DFT results

SnCdSeTe [P4/nmm, #129]
functional: DFT-LDA
G_H: 28.39 GPa
modulus of elasticity (Hill average): 73.59 GPa
VRH Poisson's ratio: 0.296

In₂AlN₃ [I-4m2, #119]
functional: MACE-MPA-0 (machine-learned potential)
G_H: 60.95 GPa
modulus of elasticity (Hill average): 159.2 GPa
second-order elastic constant C11: 233.1 GPa
second-order elastic constant C12: 53.81 GPa
second-order elastic constant C13: 115.9 GPa
second-order elastic constant C33: 196.8 GPa

GaN
functional: DFT-LDA
G_H: 111.4 GPa
modulus of elasticity (Hill average): 281.6 GPa
second-order elastic constant C11: 360.3 GPa
second-order elastic constant C12: 135.4 GPa
second-order elastic constant C13: 98.75 GPa
experiment: shear modulus 121 GPa (hexagonal, Voigt average of measured single-crystal stiffnesses), Young's modulus 290 GPa, C11 390 GPa (single crystal, 300 K), C12 145 GPa (wurtzite), C13 110 GPa (wurtzite, 298 K)

Zn5STe4 [R3m]
functional: Stillinger-Weber (force field)
G_H: 26.77 GPa
modulus of elasticity (Hill average): 71.15 GPa
second-order elastic constant C11: 115.5 GPa
second-order elastic constant C12: 57.03 GPa
second-order elastic constant C13: 45.31 GPa
second-order elastic constant C33: 101.3 GPa